DFT results

We ran GGA-PBE on Cr₃V₂MnC₈ in Pmm2, No. 25 and found that its lattice parameter a is 2.518 Å, its cell parameter along the b axis is 3.875 Å and its c-axis lattice parameter is 13.60 Å.

We ran GGA-PBEsol on Cs₆OCl₄ in R3̄c, No. 167 (uniaxially strained by -1% along [0001]) and found that its lattice parameter a is 13.16 Å, its c-axis lattice parameter is 16.35 Å, its crystal density is 3.879 g/cm3, its mean NN distance is 3.047 Å, its shortest Cl nearest-neighbour distance is 3.368 Å and its longest Cl–neighbour distance in the first coordination sphere is 3.760 Å. Measurements on unstrained Cs6OCl4 (R-3c) find a = 13.247, c = 16.58 Å (diffraction).

We ran GGA-PBE on a two-dimensional structure of ordered Sn₀.₅Ge₀.₅Se (+0.8% in-plane uniaxial strain perpendicular to the shortest lattice vector) (remark: doubtful) and found that its electron affinity (EA) is 3.33 eV.

We ran SevenNet-l3i5 (machine-learned potential) on Na₂K₂OI₂ in I4/mmm, No. 139 (remark: without LO-TO splitting) and found that its top zone-centre optical mode is 374 cm^-1.